Simulation summary

NiCo2HfO6 (R3), biaxial ε∥ = +1.6%, (0001) plane by r²SCAN => largest spin moment on one atom 2.796 μB, energy relative to the unstrained cell 5.548 meV/atom, mean in-plane stress, positive in tension 5.489 GPa
Pu3Sn (P4mm), (100) in-plane biaxial strain of +1.5%, no out-of-plane cell relaxation by r²SCAN (remark: doubtful: the result may have an error that comes from the set-up or the analysis) => largest spin moment on one atom 5.476 μB
C36H22Br3N10 (P-1) by rVV10 => largest spin moment on one atom 0.005 μB
MnTiVSe4 (Cm), all spins aligned parallel by r²SCAN => largest spin moment on one atom 4.304 μB
NaFeCr2O8 (C2/m) by B3PW91 => largest spin moment on one atom 4.173 μB
SrEu9Si6 (I4/m) by PBE+U => largest spin moment on one atom 6.750 μB
CrMoN2 (Cm), with the lattice vectors of CrNbN2 by HSE06 => largest spin moment on one atom 3.072 μB
La2MnAlSe6 (Fm-3m) by HSE06 => largest spin moment on one atom 4.097 μB
barium vanadium sulfide (BaVS3) (Pm-3m), under 6 GPa by r²SCAN (remark: doubtful) => largest spin moment on one atom 0.980 μB
lanthanum ferrite (LaFeO3) (R-3c), udud magnetic order by HSE12s (remark: doubtful) => largest spin moment on one atom 2.732 μB [observed: LaFeO3 (Pnma): ordered moment = 4.6 μB (for Fe)]
NaTbO2 (Imma) by r²SCAN => largest spin moment on one atom 5.836 μB
plutonium trifluoride (PuF3) (P63/mmc) by PBEsol => largest spin moment on one atom 4.411 μB
nickel selenate (NiSeO4) (Cmcm) by r2SCAN+rVV10 (remark: not the ground state) => largest spin moment on one atom 1.705 μB
NaMnAsO4 (I-4) by r²SCAN => largest spin moment on one atom 4.363 μB
C12H12Br2Cl2CuN2 (P-1) by r2SCAN+D4 => largest spin moment on one atom 0.547 μB
EuCuTeF (P4/nmm) by HSE06 => largest spin moment on one atom 6.878 μB
MgMnSe2 (P-4m2), (001) in-plane biaxial strain of +2%, no out-of-plane cell relaxation by mTASK (remark: doubtful: the cells may be in different spin or electronic states, so their differences needn't come from the stated change) => largest spin moment on one atom 4.602 μB
GdKSe2 (R-3m), with the lattice vectors of GdTlSe2 by HSE06 => largest spin moment on one atom 6.873 μB
Ag3Ni2F7 (I4/mmm), at 16 GPa by MS2 => largest spin moment on one atom 1.779 μB
HoKSe2 (R-3m) by HISS => largest spin moment on one atom 4.005 μB
cobalt metastannate (CoSnO3) (R-3), uniaxial [0001] strain of -3% by BEEF-vdW => largest spin moment on one atom 2.611 μB, energy relative to the unstrained cell 5.431 meV/atom, uniaxial stress, positive in tension -4.619 GPa
MnGe4S5 (I4), magnetic moments reversed on every other (001) plane by HSE06 => largest spin moment on one atom 4.498 μB
Cs2RbFeF6 (I4/m) by PBEsol => largest spin moment on one atom 3.911 μB
MnTiVO4 (Cm) by HSE06 => largest spin moment on one atom 4.472 μB
HgRhF6 (R-3) by r2SCAN+rVV10 => largest spin moment on one atom 0.640 μB
MgMn4Se2Te3 (I-4m2), FM ordering by PBEsol => largest spin moment on one atom 4.289 μB
monoclinic Na2Co2TeO6 by HSE06 => largest spin moment on one atom 2.690 μB [observed: ordered moment = 1.83 μB (for Co, 1.6 K, neutron powder diffraction)]
Fe2Pt3Pd2 (C2/m), spin spiral, turn angle 120° by LDA => largest spin moment on one atom 2.797 μB, energy relative to the parallel start 159.0 meV per Fe atom
MnF3 (C2/c), spins up-up-down-down by HSE06 => largest spin moment on one atom 3.756 μB [observed: MnF3 (monoclinic, C2/c): ordered moment = 4 μB (for Mn, neutron diffraction)]
C30H15IN9 (P1), at 3 GPa by rVV10 => largest spin moment on one atom 0.013 μB
HoTlSe2 (R-3m) by HSE06 => largest spin moment on one atom 4.006 μB
Eu2O2Se (P-3m1), with the lattice vectors of Eu2O2S by HSE06 => largest spin moment on one atom 5.911 μB